Computed values

germanium(II) sulfide [No. 160]
functional: DFT-LDA
mass per unit volume: 4.604 g cm⁻³
average nearest-neighbor distance: 2.542 Å
a: 3.735 Å
unit-cell edge length c: 9.379 Å
average S-site bond length (3 nearest neighbors): 2.542 Å
expt.: GeS (amorphous): density = 3.31 g/cm³

ordered W₀.₅Mo₀.₅Si₂ [No. 3], [100] axis strained uniaxially by +4.5%
functional: DFT (PBEsol)
cell volume per atom: 13.7 Å^3/atom

rhombohedral graphite (C) [R-3m], started as R-3m (form 1)
functional: GFN1-xTB (tight binding)
bulk modulus K: 181 GPa
expt.: C (diamond, Fd-3m): bulk modulus = 442 GPa

Pb₂Si [No. 44], [100] axis strained uniaxially by +0.75%
functional: DFT-LDA
cell volume per atom: 32.7 Å^3/atom

AuGeN [No. 186]
functional: MS2
remark: doubtful: it includes the strain energy of another functional's geometry
E_form: 0.32 eV atom⁻¹

Ge2Si [Pmn21], -1.5% uniaxial strain along [001]
functional: MACE-MPA-0 (machine-learned potential)
strain energy: 1.242 meV per atom
σ (uniaxial, tension positive): -1.172 GPa

ordered Sn₀.₁₂₅Ge₀.₂₅Si₀.₆₂₅ [No. 156], +0.8% (0001) biaxial strain
functional: r2SCAN meta-GGA
lattice strain perpendicular to the (0001) planes: -0.285 %

PdLi₃ [No. 221]
functional: MACE-MPA-0 (machine-learned potential)
lowest Γ-point phonon frequency excluding acoustic modes (imaginary reported as negative): 183.2 cm⁻¹

Ga3AsSb2 [I-4m2], on the lattice of In3AsSb2
functional: MACE-MPA-0 (machine-learned potential)
lowest Γ-point phonon frequency excluding acoustic modes (imaginary reported as negative): 61.36 cm⁻¹

ordered Ba₀.₅Sr₀.₅TiO₃ [No. 99], +3% equibiaxial strain in (001), other strain components zero
functional: DFT (PBEsol)
strain energy: 25.96 meV per atom
average in-plane stress (tensile positive): 10.84 GPa

SnCdGe2N4 [Cm], on the lattice of SnZnGe2N4
functional: DFT (PBEsol)
average nearest-neighbor distance: 1.928 Å
average Cd-site bond length (3 nearest neighbors): 2.334 Å

h-boron nitride, uniaxial [11̄00] strain of +3%, laterally clamped
functional: GW (G0W0 from PBE)
calculated minimum vertical band gap: 4.910 eV
expt.: BN (hexagonal layered, P63/mmc): smallest direct gap = 6.36 eV (film, 300 K, photocurrent excitation spectroscopy)

Al3GaP4 [P-43m], -1.6% biaxial strain in the (111) plane
functional: DFT (PBEsol)
calculated band gap: 1.34 eV

2H-Si₀.₅Ge₀.₅
functional: DFT (PBE)
lowest Γ-point phonon frequency excluding acoustic modes (imaginary reported as negative): 70.58 cm⁻¹

K4CdP2 [R-3m]
functional: HSE06@PBE
calculated minimum vertical band gap: 1.619 eV

rock-salt GaN [Fm-3m]
functional: SevenNet-0 (machine-learned potential)
G_Hill: 98.33 GPa
Young's modulus (Voigt–Reuss–Hill average): 260.1 GPa
elastic modulus C11: 300.9 GPa
elastic modulus C12: 215.5 GPa
elastic modulus C44: 170.1 GPa
ν_H: 0.322
expt.: GaN (P63mc): shear modulus = 123 GPa (isotropic average of measured elastic constants), Poisson's ratio = 0.183 (298 K); GaN (hexagonal, P63mc): Young's modulus = 305 GPa (Voigt average of measured single-crystal stiffnesses)

ordered Ga₀.₇₅Al₀.₂₅N [No. 6], [010], [001] shear strain component = +1.5%
functional: GFN1-xTB (tight binding)
strain energy: 0.490 meV per atom
shearing stress: 0.821 GPa

ordered Ge₀.₅Si₀.₅O₂ [No. 14]
functional: DFT (PBEsol)
cell volume per atom: 8.6 Å^3/atom

Zr3Nb2C5 [I4/mmm]
functional: WC
density of states within about 0.2 eV of the Fermi energy: 0.304 states/eV per atom

TaSbO₅ [No. 26]
functional: DFT (PBEsol)
remark: without LO-TO splitting
highest optical phonon frequency at Γ: 971 cm⁻¹

Cd₂InGaO₅ [No. 194], +1.6% (101̄0) biaxial strain
functional: MACE-MPA-0 (machine-learned potential)
strain energy: 3.807 meV per atom
average in-plane stress (tensile positive): 2.694 GPa

tetragonal silicon(IV) sulfide
functional: r2SCAN meta-GGA
cell volume per atom: 22.4 Å^3/atom
expt.: volume = 21.34 Å³/atom (diffraction)

HfSi₃O₈ [No. 12], fixed GeSi₃O₈ cell
functional: PBE0
calculated band gap: 6.25 eV

Ta3Nb3C2N4 [P-3m1]
functional: DFT-LDA
density of states within about 0.4 eV of the Fermi energy: 0.410 states/eV per atom

WReS₃Se [No. 156]
functional: PBE+D3(BJ)
net spin moment: 0.08 μB/atom

Pb2ZrTiO6 [Pmm2], -4.5% uniaxial strain along [010], other dimensions held
functional: DFT (PBEsol)
average nearest-neighbor distance: 2.020 Å
d_min(Zr–first shell): 1.961 Å
distance from Zr to its farthest first-shell neighbor: 2.303 Å

niobium monohydride [No. 139], +1.5% (001) biaxial strain
functional: DFT-LDA
density of states within about 0.2 eV of the Fermi energy: 0.482 states/eV per atom
average electron speed at the Fermi level: 5.165 10⁵ m/s

ScIn2AlN4 [P4mm]
functional: DFT (PBE)
cell volume per atom: 11.7 Å^3/atom

scandium orthoaluminate [No. 12]
functional: DFT (PBEsol)
electron effective mass: 1.32 m₀

ZrVTe₈ [No. 89], [110] axis strained uniaxially by -1%
functional: DFT (PBEsol)
calculated band gap: 0.00 eV

rock-salt SnSe [Fm-3m]
functional: rev-vdW-DF2
remark: doubtful
total-energy difference E − E_Pnma: -4.64 meV per atom

Ta₃VO₁₀ [No. 38]
functional: DFT (PBE)
calculated band gap: 1.88 eV